Simulation summary

Q: What does HSE06 give for PbBe2ZnSe4 in #6?
A: The calculated smallest valence-to-conduction band gap at the same k-point is 1.856 eV.

Task: estimate the B1WC result for LuOF in Pnma (on the lattice of ScOF).
Answer: calculated smallest valence-to-conduction band gap at the same k-point 7.351 eV

Q: What does HSE06+D3(BJ) give for GeTe2 in #14?
A: The calculated smallest valence-to-conduction band gap at the same k-point is 0.969 eV.

Q: What does PBE0 give for tetragonal YNbO4 (biaxial ε∥ = +2.4%, (001) plane)?
A: The calculated smallest valence-to-conduction band gap at the same k-point is 6.265 eV.
Measurements on YNbO4 (C2/c) find an optical gap of 4.4 eV (at an unstated temperature, from Tauc plots of transmittance, on a single crystal).